DFT results

antifluorite Na₂S [No. 225], (110) surface plane, film thickness 13.9 Å | HSE06@PBE | theoretical direct gap Eg,dir 3.257 eV
cubic BaCl₂ [No. 225], (111) surface plane, film thickness 12.8 Å | r2SCAN | theoretical direct gap Eg,dir 6.148 eV
Cd₄S₃Se [No. 156], (11-20) surface plane, film thickness 10.6 Å | AM05 | theoretical direct gap Eg,dir 1.733 eV
Janus SnSSe | PBEsol+D3(BJ) | theoretical direct gap Eg,dir 1.087 eV
hexagonal CdTe [No. 186], (10-10) surface plane, film thickness 11.8 Å | HSE06@PBE | theoretical direct gap Eg,dir 2.025 eV; vs expt.: CdTe (P63mc): band gap 1.47 eV (film, UV-Vis absorption)
SnO₂ [No. 154], (0001) surface plane, film thickness 10.4 Å | PBE | theoretical direct gap Eg,dir 1.945 eV; vs expt.: SnO2 (P42/mnm): band gap 3.7 eV (n-type)
ZnP2O6 [C2/c], (001) surface, 7.1 Å film | PBE | theoretical direct gap Eg,dir 1.920 eV
ilmenite NaBiO₃ [No. 148], (11-20) surface plane, film thickness 11.2 Å | r2SCAN | theoretical direct gap Eg,dir 1.326 eV
In2CS [R3m], (11-20) surface, 11.5 Å film | PBE | theoretical direct gap Eg,dir 0.363 eV
Ga₂AlP₃ [No. 156] | PBE+SOC | theoretical direct gap Eg,dir 1.993 eV
NaBiS2 [Fdd2], (100) surface, 8.1 Å film | HSE03 | theoretical direct gap Eg,dir 2.441 eV; vs expt.: NaBiS2 (alloy, Fm-3m): band gap 1.4 eV (nanostructure, optical absorption)
ScN, (001)-oriented slab, roughly 11 Å in thickness, outermost Sc sites occupied by Al | PBEsol | theoretical direct gap Eg,dir 0.191 eV